Compound	Symmetry	Case	measured	Theory	Remark	Result
InGaP₂	P3m1	-	Ga0.5In0.5P (alloy, F-43m): band gap = 1.9 eV (298 K, direct, random alloy (disordered Ga/In))	HSE06@PBE	-	calculated band gap 1.18 eV
GaAs	-	-	volume = 22.59 Å³/atom (diffraction)	LDA	-	volume 22.5 Å³ per atom
MgHgIn₄S₈	F-43m	under biaxial strain of +1.5% in the (110) plane	-	HSE06	-	calculated smallest direct gap 1.901 eV
β-NbRu	-	-	-	PET-OMat-S (machine-learned potential)	without LO-TO splitting	top optical phonon 130 cm⁻¹
KScBr₄	Cmmm	under +4.5% shear between [001] and [100]	-	LDA	-	calculated smallest direct gap 2.251 eV
Na₃LiCrO₄	P-1	-	-	PBE+U	-	volume 13.1 Å³ per atom
LiCuZr₄Sb₆	I-42m	ε_[110] = -1%, uniaxial	-	PET-OMat-S (machine-learned potential)	-	energy relative to the unstrained cell 0.437 meV/atom; uniaxial stress, positive in tension -0.561 GPa
Ga₂AsP	Cm	ε_[001] = +2%, uniaxial	-	revPBE+D3	-	mean electron mass 0.08 electron masses
D022 NbAl₃	I4/mmm	biaxially strained by +2.25% in the (001) plane, cell otherwise fixed	-	MACE-MPA-0 (machine-learned potential)	-	lowest optical phonon at the zone centre (negative if imaginary) 167.8 cm⁻¹
Li₂Mn₃GaO₈	R-3m	under +1.5% shear between [11-20] and [0001]	-	r²SCAN	-	net moment 0.57 μB per atom
YFeO3	R-3	-	-	GGA-PBE	-	energy of formation -2.37 eV per atom
MnFePd3Co3	P2/m	-	-	MACE-MPA-0 (machine-learned potential)	-	volume 13.3 Å³ per atom
LuTaO₄	P-4m2	external pressure of 10 GPa	-	HSE06@PBE	-	calculated band gap 4.50 eV
tausonite (SrTiO₃)	-	under biaxial strain of -1.6% in the (001) plane	unstrained SrTiO3 (cubic perovskite, Pm-3m): band gap = 3.2 eV	r²SCAN	-	calculated band gap 2.33 eV
Pd₄GeSi	P-6m2	-	-	PET-OMat-S (machine-learned potential)	-	volume 14.9 Å³ per atom
BaPbZrSnO₆	P4mm	-	-	GGA-PBE	-	volume 14.7 Å³ per atom
antifluorite Na₂S	Fm-3m	-	-	PBE+D4	-	energy relative to the P63/mmc structure -88.43 meV/atom
Pb₃Zr₂SnO₉	Amm2	in the unit cell of Pb₃Zr₂TiO₉	-	GGA-PBE	-	hole mass (harmonic mean over directions) 0.744 m_e
Cd₂Zn₈S₈TeSe	Pm	ε_[100] = +1.5%, uniaxial	-	GGA-PBE	-	calculated band gap 0.56 eV
GeSi₆C₇	I-4m2	biaxially strained by -3% in the (100) plane, cell otherwise fixed	-	MACE-MPA-0+D3(BJ) (machine-learned potential)	-	energy relative to the unstrained cell 34.99 meV/atom; mean in-plane stress, positive in tension -18.89 GPa
Ru₃Ge	Pm-3m	-	-	PET-OMat-S (machine-learned potential)	-	energy of formation 0.22 eV per atom
Fe₂BSb	P2₁	biaxially strained by +2.25% in the (001) plane, cell otherwise fixed	-	r²SCAN	-	net moment 1.05 μB per atom
CsErSe₄	P4/nbm	ε_[001] = +1.6%, uniaxial	-	HSE06	not the ground state	largest spin moment on one atom 2.998 μB
GaAlSb2	Cm	-	-	r²SCAN	-	calculated band gap 0.63 eV